Calculated properties

CsBr2F [P4/mmm], +1% biaxial strain in the (001) plane by HSE06@PBE => theoretical band gap 3.11 eV
trigonal C2 Si1 Ti1 [P3m1, trigonal], -2% uniaxial strain along [0001] by DFT-LDA => volume 11.1 Å³ per atom
cubic CsCdBr3 by PBE0@PBE => theoretical smallest direct gap 2.935 eV [observed: CsCdBr3 (P63/mmc): optical gap 4.1 eV (experimental value quoted from earlier work)]
delafossite ScCuO2 [R-3m, rhombohedral], at 2.5 GPa by GGA-PBEsol => theoretical band gap 2.19 eV [observed: ScCuO2 (3-layer polytype, R-3m) at ambient pressure: optical gap 3.88 eV (powder, UV-vis absorption spectra)]
cubic Ba3 F8 Pb1 [Pm-3m, cubic] by GGA-PBEsol => shear modulus (Hill average) 25.15 GPa, Young's modulus (Hill average) 66.93 GPa, highest zone-centre vibration of the computed cell 322.4 cm⁻¹, energy of mixing from PbF2 and BaF2 in the Fm-3m structure 4.045 meV/atom, Poisson's ratio (Hill average) 0.331, longitudinal speed of sound in a polycrystal 4.168 km/s
B1 ScSb by r2SCAN meta-GGA => resistivity at 300 K 16.5 μΩ cm
omega-phase Ti, -0.5% biaxial strain in the (0001) plane by GFN1-xTB (tight binding) (remark: without LO-TO splitting) => top optical phonon 288 cm⁻¹
zinc-blende AlP [F-43m], -0.8% biaxial strain in the (110) plane by DFT-LDA => energy relative to the unstrained cell 1.470 meV/atom, mean in-plane stress, positive in tension -1.480 GPa
Nb2C [P-3m1], at 12 GPa by r2SCAN meta-GGA => resistivity times mean free path, ρλ (in the basal plane) 23.68 10⁻¹⁶ Ω m², resistivity times mean free path, ρλ (along c) 21.11 10⁻¹⁶ Ω m²
tetragonal C1 Hf2 N1 [P4/mmm, tetragonal] by PET-OMAD-S (machine-learned potential) => shear modulus (Hill average) 171.0 GPa, Young's modulus (Hill average) 416.6 GPa, highest zone-centre vibration of the computed cell 589.4 cm⁻¹, energy of mixing from HfC and HfN in the Fm-3m structure -77.65 meV/atom, Poisson's ratio (Hill average) 0.218, longitudinal speed of sound in a polycrystal 5.930 km/s
D022 VAl3 [I4/mmm], +3% biaxial strain in the (001) plane, other dimensions held by r2SCAN meta-GGA (remark: doubtful) => density of states within about 0.2 eV of the Fermi level 0.175 states/eV per atom
hcp Tc [P63/mmc, hexagonal] by GGA-PBEsol => density of states within about 0.2 eV of the Fermi level 0.970 states/eV per atom, mean Fermi velocity 5.174 10⁵ m/s, shear modulus (Hill average) 153.9 GPa, Young's modulus (Hill average) 399.6 GPa, elastic constant C11 534.7 GPa, elastic constant C12 245.9 GPa [observed: shear modulus 123 GPa (hcp, polycrystal, 298 K), Young's modulus 318 GPa (hcp, polycrystal, 298 K)]
trigonal Ge1 Si1 [P-3m1, trigonal], +2.4% uniaxial strain along [0001] by GGA-PBEsol => theoretical band gap 0.00 eV [observed: Si0.5Ge0.5 (alloy, amorphous): optical gap 1.43 eV (film, hydrogenated a-Si,Ge:H, about 50 at.% Ge, magnetron sputtered, Tauc plot)]
CaI2 [Pnnm] by GGA-PBE => volume 42.7 Å³ per atom
zinc-blende GaSb [F-43m, cubic], -2% biaxial strain in the (001) plane by PBEsol on HSE06 bands+SOC => electron mobility at 300 K (mean over directions) 2550 cm²/(V s), electron mobility at 300 K (in the strained plane, on average) 2570 cm²/(V s), electron mobility at 300 K (normal to the strained plane) 2509 cm²/(V s), hole mobility at 300 K (mean over directions) 3400 cm²/(V s), hole mobility at 300 K (in the strained plane, on average) 4140 cm²/(V s), hole mobility at 300 K (normal to the strained plane) 1919 cm²/(V s) [observed: unstrained GaSb (ZnS type, F-43m): hole mobility 1400 cm²/(V s); unstrained GaSb (cubic, F-43m): electron mobility 5000 cm²/(V s) (300 K)]
rhombohedral Ga1 In1 N2 [R3m, rhombohedral], +1.2% uniaxial strain along [0001] by HSE06@PBE => theoretical band gap 1.10 eV [observed: In0.5Ga0.5N (alloy, wurtzite, P63mc): band gap 1.75 eV (film, 295 K, optical absorption)]
α-cristobalite SiO2 [P41212] by GGA-PBEsol (remark: without LO-TO splitting) => top optical phonon 1185 cm⁻¹ [observed: highest zone-centre phonon 1196 cm⁻¹ (powder, infrared spectroscopy)]
NaAlSi [P4/nmm] by SevenNet-0 (machine-learned potential) => volume 21.3 Å³ per atom [observed: volume 21.03 Å³/atom (diffraction)]
delafossite CuGaO2, +2% biaxial strain in the (0001) plane by GGA-PBEsol => energy relative to the unstrained cell 6.949 meV/atom, mean in-plane stress, positive in tension 5.215 GPa
zinc-blende GaAs, +1.2% uniaxial strain along [110] by bond-order (force field) (remark: without LO-TO splitting) => top optical phonon 304 cm⁻¹ [observed: unstrained GaAs (F-43m): highest zone-centre phonon 267.5 cm⁻¹ (zone-centre TO phonon)]
B20 PtAl [P213], at 3 GPa by GGA-PBEsol => theoretical band gap 0.00 eV [observed: PtAl (cubic chiral B20 (FeSi type), P213) at ambient pressure: band gap 0 eV (metallic, no gap)]
rutile HfO2 [P42/mnm] by GGA-PBEsol => hole mass (harmonic mean over directions) 1.936 m_e
cubic Pt3 Rh1 [Pm-3m, cubic] by PET-OMAD-S (machine-learned potential) => bulk modulus 272 GPa
B2 CuZn by PET-OMAD-S (machine-learned potential) => volume 12.3 Å³ per atom [observed: volume 12.77 Å³/atom (diffraction)]